Simulation summary

| compound | symmetry | system | theory | remark | result | expt. |
|---|---|---|---|---|---|---|
| B20 PtAl | P2_13, no. 198 | - | optB86b-vdW | - | density of states within about 0.2 eV of the Fermi level 0.218 states/eV per atom | - |
| Co5Al4 | I4/mmm, no. 139 | -4.5% biaxial strain parallel to (001) | PBEsol | - | volume 11 Å³/atom | - |
| Fe5Al4Ge | P4/mmm, no. 123 | - | MACE-MPA-0 (machine-learned potential) | - | volume 12 Å³/atom | - |
| KAuSe2 | P4/mbm, no. 127 | - | SevenNet-0 (machine-learned potential) | - | volume 29 Å³/atom | volume = 27.16 Å³/atom (diffraction) |
| CoPd5 | Cmmm, no. 65 | - | PET-OMat-S (machine-learned potential) | - | shear modulus (Hill average) 57.28 GPa; Young's modulus (Hill average) 153.0 GPa; Poisson's ratio (Hill average) 0.336; longitudinal speed of sound in a polycrystal 4.565 km/s; transverse speed of sound in a polycrystal 2.269 km/s; elastic Debye temperature 309.4 K | - |
| MoPt2S6 | C2/m | on the lattice of MoPt2Se6 | rev-vdW-DF2 | - | net magnetic moment 0.2 μB/atom | - |
| Sc4RhCo3 | P4/mmm, no. 123 | - | r2SCAN | - | calculated band gap 0.0 eV | - |
| C4H6N6Se3 | C2/c | - | r2SCAN+D3(BJ) | doubtful | lattice constant c 8.416 Å | - |